Crystal, Space group, System, Method, Remark, Result, lab value
In3GaTe4I4, P1, -, HSE06+D3(BJ), -, hole mass (harmonic mean over directions) 0.390 m_e; shear modulus (Hill average) 9.91 GPa; Young's modulus (Hill average) 25.29 GPa; highest zone-centre vibration of the computed cell 241.6 cm⁻¹; energy of mixing from InTeI and GaTeI in the C2/m structure 4.051 meV/atom; Poisson's ratio (Hill average) 0.275, -
orthorhombic Cu9RhSn2, "Immm, no. 71", -, optB86b-vdW, -, density of states within about 0.4 eV of the Fermi level 0.432 states/eV per atom, -
tetragonal C2GaSc4ZnZr2, "I4/mmm, no. 139", -, r2SCAN+SOC, -, volume 18 Å³/atom, -
Rb3LuBr6, R-3, -, PBEsol, -, bulk modulus 12 GPa, -
monoclinic BGa3NP3, "Cm, no. 8", -, LDA, -, energy of formation -0.3 eV/atom, -
tetragonal BaHgIn3, "I-4m2, no. 119", -, PBEsol, -, bulk modulus 42 GPa, -
K2CuIrH6, P-3m1, -, rev-vdW-DF2, -, calculated band gap 1.8 eV, -
orthorhombic CuIn3Rh2, "Cmmm, no. 65", -, HSE06, -, density of states within about 0.2 eV of the Fermi level 0.303 states/eV per atom, -
Cs4IrO4, C2/m, -, PBEsol+SOC, -, "largest spin moment on one atom 1.343 μB; largest orbital moment on one atom, in size 0.130 μB", -
rhombohedral AuBa2BrO2, "R-3m, no. 166", -, PBEsol, -, bulk modulus 46 GPa, -
tetragonal CdMg4Te5, "I-4m2, no. 119", -, r2SCAN, -, mean electron mass 0.19 m_e, -
tetragonal PbSe5Sn4, "I4/m, no. 87", -, PET-OMAD-S (machine-learned potential), -, volume 27 Å³/atom, -
trigonal Ag2Cu3Ni, "P-3m1, no. 164", uniaxially strained by -1% along [0001], PBEsol, -, volume 13 Å³/atom, -
hexagonal C2HfSi, "P63mc, no. 186", -, PET-OMAD-S (machine-learned potential), without LO-TO splitting, top optical phonon 830 cm-1, -
orthorhombic GaO, "Immm, no. 71", -, r2SCAN, -, lattice constant a 3.310 Å; lattice constant b 3.949 Å; lattice constant c 8.243 Å; density 5.285 g/cm³; mean distance to the nearest neighbour 1.954 Å; shortest distance from Ga to another atom 1.954 Å, -
trigonal Ca3SSe2, "P-3m1, no. 164", -, MACE-MPA-0+D3(BJ) (machine-learned potential), -, lowest optical phonon at the zone centre (negative if imaginary) 93.20 cm⁻¹, -
orthorhombic CaGePt, "Imm2, no. 44", at a pressure of 1.5 GPa, HSE06, -, volume 20 Å³/atom, CaGePt (Pnma) at ambient pressure: volume = 19.59 Å³/atom (diffraction)
IrGaS, Pmn21, -, PBEsol, -, energy of formation -0.5 eV/atom, -
rhombohedral AsBi4GaIn4, "R3m, no. 160", -, optB88-vdW, -, density of states within about 0.2 eV of the Fermi level 0.119 states/eV per atom, -
monoclinic As2FO4Tl, "C2/m, no. 12", -, PBEsol, -, density 7.068 g/cm³; mean distance to the nearest neighbour 2.064 Å; lattice constant a 10.32 Å; lattice constant b 3.465 Å; lattice constant c 6.157 Å; β of the conventional cell 111.1 °, -
cubic MoNbV2, "F-43m, no. 216", -, r2SCAN, -, calculated band gap 0.0 eV, -
triclinic AgCs3F6, "P-1, no. 2", at a pressure of 4 GPa, HSE12, "doubtful: the cells may be in different spin or electronic states, so their differences needn't come from the stated change", volume 20 Å³/atom, -
monoclinic Ga3P3S3Tl2, "Pm, no. 6", -, PBEsol, doubtful, static permittivity 16, -
hexagonal Rh3Sn, "P63/mmc, no. 194", lattice parameters set to Ni3Sn values, r2SCAN+rVV10, doubtful, density of states within about 0.2 eV of the Fermi level 0.655 states/eV per atom, -
K2CrOCl5, Cm, -, PBEsol, -, energy of formation -1.5 eV/atom, -
rhombohedral Au3InSc4, "R-3m, no. 166", -, r2SCAN, -, density of states within about 0.2 eV of the Fermi level 0.666 states/eV per atom, -
orthorhombic AuCsTe2Zn, "Cmme, no. 67", -, PBEsol, without LO-TO splitting, top optical phonon 194 cm-1, -
orthorhombic Cr3SiW2, "Amm2, no. 38", -, RPA@r2SCAN, -, energy of formation 0.0 eV/atom, -
rhombohedral F6NiSr, "R-3m, no. 166", "(11-20) biaxial strain, ε∥ = -4.5%, ε⊥ = 0", r2SCAN, -, static permittivity 7, -
Ti4Fe, I4/m, -, SOGGA, -, volume 15 Å³/atom, -
monoclinic Ge4O9Sn, "C2, no. 5", -, HISS, -, calculated band gap 5.2 eV, -
tetragonal AsIn4P2Sb, "I-42m, no. 121", -, GFN1-xTB (tight binding), -, lowest optical phonon at the zone centre (negative if imaginary) 13.88 cm⁻¹, -